DFT results

- TiW3N4 (space group Pm-3m), (111) surface: r²SCAN (remark: perhaps lowered by a distortion) γ_surf 0.4 J/m^2
- δ′-Ti2N (space group I41/amd): r²SCAN ΔEf -1.4 eV/atom [lab value: Ti2N (P42/mnm): formation enthalpy -397.4 kJ/mol (handbook value quoted as experimental)]
- In₀.₃₁₂₅Al₀.₆₈₇₅As₀.₅P₀.₅/ZnSTe (43.75% Te) grown on Ge(110): HSE06 + spin-orbit coupling (remark: this method failed a lab check: barrier for electrons) conduction band lineup (ZnS₀.₅₆₂₅Te₀.₄₃₇₅ measured from In₀.₃₁₂₅Al₀.₆₈₇₅As₀.₅P₀.₅) 0.224 eV
- BaTiO₃/Ba₀.₅Sr₀.₅Hf₀.₂₅Ti₀.₇₅O₃ grown on SrTiO₃(001): a dielectric-dependent hybrid + spin-orbit coupling valence band lineup (BaTiO₃ measured from Ba₀.₅Sr₀.₅Hf₀.₂₅Ti₀.₇₅O₃) 0.518 eV, theoretical energy gap of BaTiO₃ 3.20 eV, theoretical energy gap of Ba₀.₅Sr₀.₅Hf₀.₂₅Ti₀.₇₅O₃ 3.63 eV
- Fm-3m HgF2(111) on P21/c GeS2(001): r2SCAN+rVV10 interfacial work of separation 0.450 J/m^2, shortest film–substrate distance 1.95 angstrom, interface dipole 0.481 eV
- Ti₂O(101̄0)/Cu₂HgSiSe₄(010): r2SCAN+rVV10 (remark: this method failed a lab check: work of separation) interfacial work of separation 3.08 J/m^2
- Pm-3m BaMoO3(100) on P4/nmm LaOBr(001): r2SCAN+rVV10 with HSE06 band edges (remark: this method failed a lab check: a barrier's change between two metals on one substrate) Ec − EF at the interface 0.416 eV, EF − Ev at the interface 4.61 eV
- P-3m1 CaZn2P2(0001) on P63/mmc MoSe2(0001): r2SCAN+rVV10 interfacial work of separation 0.429 J/m^2, shortest film–substrate distance 2.84 angstrom, interface dipole -0.163 eV